When Ba3CoVO7 (Aea2) is calculated with PBE+U, the net magnetic moment μ is 0.00 μB/atom. When tetragonal NbVO₄ (No. 109) (NM calculation) is calculated with DFT-PBE (remark: doubtful: it includes the strain energy of another functional's geometry), the energy difference E − E_FM (reference initialized as FM) is 436.5 meV per V atom. When rhombohedral Hg₂Cd₂SeTe₃ (No. 160) (-0.75% isotropic strain within the (0001) plane) is calculated with DFT-r2SCAN, the E_strained − E_unstrained is 0.871 meV atom⁻¹ and the average in-plane normal stress (+ tensile, − compressive) is -0.555 GPa. We ran PET-OMAD-S (machine-learned potential) on SiGe (R-3m) and found that its mean atomic volume is 21.2 A^3/atom. We ran DFT-PBE on HfTi2MoSi4 (Pmmm) and found that its average DOS within approximately ±0.2 eV of the Fermi level is 0.606 states/eV per atom. We ran DFT-PBEsol on RbH8AlN4 (P4/n) and found that its computed band gap E_g is 3.24 eV. When orthorhombic ordered MoSe₁.₅Te₀.₅ (No. 44) (-3% isotropic strain within the (010) plane) is calculated with r²SCAN+D3(BJ), the orientationally averaged effective hole mass (harmonic average) is 0.719 mₑ, the E_strained − E_unstrained is 26.88 meV atom⁻¹ and the average in-plane normal stress (+ tensile, − compressive) is -6.768 GPa. When monoclinic ordered W₀.₂₅Mo₀.₇₅O₃ (No. 6) (under biaxial strain of +1.5% in the (001) plane, other dimensions fixed) is calculated with rev-vdW-DF2 (remark: doubtful), the orientationally averaged effective hole mass (harmonic average) is 1.809 mₑ. We ran DFT-PBEsol on tetragonal AlScP₂ (No. 123) (remark: without LO-TO splitting) and found that its maximum zone-center phonon frequency (no LO-TO splitting) is 348 cm-1. We ran DFT-r2SCAN on rhombohedral FeBiO₃ (No. 161) (remark: not the ground state) and found that its net magnetic moment μ is 0.94 μB/atom. As measured, FeBiO3 (perovskite) has a saturation moment per atom of 0.01 μB (in a saturating field, 5 K, weak ferromagnetism of canted antiferromagnet, epitaxial film, SQUID magnetometry). When cubic ordered Sc₀.₂₅In₀.₇₅N (No. 221) is calculated with HSE03 (remark: doubtful: the step to a band edge, which was taken from another method's bands, may not hold here), the computed direct band gap is 1.349 eV. When HfCoSi2 (Pmmm) (on the lattice of HfTiSi2) is calculated with DFT-PBE, the average DOS within approximately ±0.2 eV of the Fermi level is 0.743 states/eV per atom, the ⟨v_F⟩ is 3.494 10⁵ m/s, the spin polarization near the Fermi level is -19.12 % and the highest spin moment of any atom is 0.739 Bohr magnetons. We ran PET-OMat-S (machine-learned potential) on W3GaN (Pm-3m) (-1.2% uniaxial strain along [001]) and found that its mean atomic volume is 13.9 A^3/atom. We ran DFT-PBEsol on tetragonal CdTl₂GeTe₄ (No. 121) (uniaxial strain ∥ [001]: +1%) and found that its lattice parameter a is 8.292 angstrom, its c-axis length is 7.046 angstrom, its crystallographic density D_x is 7.570 g/cc, its mean nearest-neighbour (NN) spacing is 2.859 angstrom, its minimum first-shell coordination distance d_min of Ge is 2.629 angstrom and its longest Ge bond length in the first coordination shell is 2.629 angstrom. When unstrained CdTl2GeTe4 (I-42m) is measured, a = 8.383 Å. When MgSiN2 (R3m) is calculated with DFT (LDA), the K_0 is 168 GPa. Experiment gives MgSiN2 (Pna21) a bulk modulus of 184 GPa (powder). We ran PET-MAD-S 1.6 (machine-learned potential) on tetragonal ordered CdSe₀.₂₅Te₀.₇₅ (No. 121) and found that its E_form is -0.62 eV/atom.